monoclinic Al3 N4 Y1 [#8], nitrogen-site carbon (C_{N}) (site 3 of 8), 12.5% C-doped by GGA-PBEsol -> length of lattice vector a 21.09 Å, unit-cell parameter b 3.287 Å, c lattice constant 5.889 Å, average nearest-neighbor distance at the 3-coordinate dopant site 2.016 Å, volumetric strain based on volume per atom 1.389 %
Sn2GeSi9 [P31m] by r²SCAN -> volume per atom 22.5 Å³ per atom
orthorhombic Hf1 O9 Sr3 Ti1 Zr1 [#38] by MACE-MPA-0 (machine-learned potential) -> volume per atom 13.8 Å³ per atom
hcp Cd [#194] by GGA-PBEsol -> volume per atom 21.3 Å³ per atom; vs expt.: volume = 21.59 Å³/atom (diffraction)
hR3-CaSi2(10-11) surface, 16.1 Å thick by r²SCAN -> vacuum work function 3.92 eV
monoclinic ordered Ta0.5Nb0.5N [#7] by r²SCAN -> calculated electronic band gap 0.63 eV
Al3 In3 Se4 Te2, free-standing 2D crystal by GGA-PBEsol (remark: doubtful) -> E_vac − E_CBM 3.77 eV
rhombohedral ordered Mg0.4Zn0.6S [#160], magnesium-site indium (In_{Mg}) (site 2 of 2), 1 out of 8 by GGA-PBEsol -> substitution energy E_sub 2.91 eV
orthorhombic Ge2 Pb1 Si1(100) surface [#31], 8.4 Å thick by GGA-PBE -> ionisation energy 4.60 eV
monoclinic ordered NiGe0.5Si0.5(001) surface [#4], 13.8 Å thick by GGA-PBEsol -> surface energy 0.98 J/m²
TiTaAl6 [Cmmm] by r²SCAN -> N(E) within ~0.4 eV of EF 0.294 states/eV per atom
simple cubic Ge, neutral interstitial germanium (Ge_{i}), simulation box of 32 atoms by r²SCAN -> maximum host-atom displacement Δr_max 0.323 Å
AlInN2 [R-3m], (11-20) surface, 9.2 Å film by rVV10 -> E_vac − E_CBM 4.65 eV
monoclinic As4 Ga1 In5 P1 Sb1 [#8] by SevenNet-l3i5 (machine-learned potential) -> bulk elastic modulus 47 GPa
cubic Mg1 O1(110) surface [#216], 9.6 Å thick by GGA-PBE (remark: doubtful: it includes the strain energy of another functional's geometry) -> surface energy 1.37 J/m²; vs expt.: Mg1 O1 (Fm-3m): mean surface energy = 1 J/m² (298 K, in vacuum)
monoclinic Ba2 In1 Te5 Y1 [#4], neutral barium monovacancy (V_{Ba}) (site 2 of 2), simulation box of 36 atoms by HSE03 -> calculated largest spacing between adjacent energy levels near the Fermi level 0.992 eV, calculated occupied-unoccupied gap 0.000 eV, highest spin moment of any atom 0.322 Bohr magnetons; vs expt.: undoped Ba2 In1 Te5 Y1 (Cmc21): band gap = 1.36 eV (powder, diffuse reflectance)